First-principles data

Formula	Symmetry	Theory	V/N [Å³ per atom]	experiment
Sn2Pt4LaCa	P-6m2	r²SCAN	21.3	-
YFe2Ga2B	P4/mmm	r²SCAN	14.6	-
Sc2MgIn9	P4/mmm	r²SCAN	23.1	-
MnTi2Ge2	P4/mbm	r²SCAN	15.6	-
AlZr6Se2	Pnnm	r²SCAN	20.8	-
Bi3Pd3Sr2	Immm	r²SCAN+rVV10	26.6	-
Y2Al3Sn4	Cmce	r²SCAN	23.4	-
Cs4PdP2S8	P-1	r²SCAN+rVV10	29.9	-
orthorhombic MnSb2S4	-	r²SCAN	23.1	volume = 22.45 Å³/atom (diffraction)
V2NpLi3S6	C2/m	r²SCAN	17.6	-
NiCu3Fr2F10	P-1	r²SCAN+U	15.9	-
C7H15ClN2O	P21	r²SCAN+rVV10	9.0	-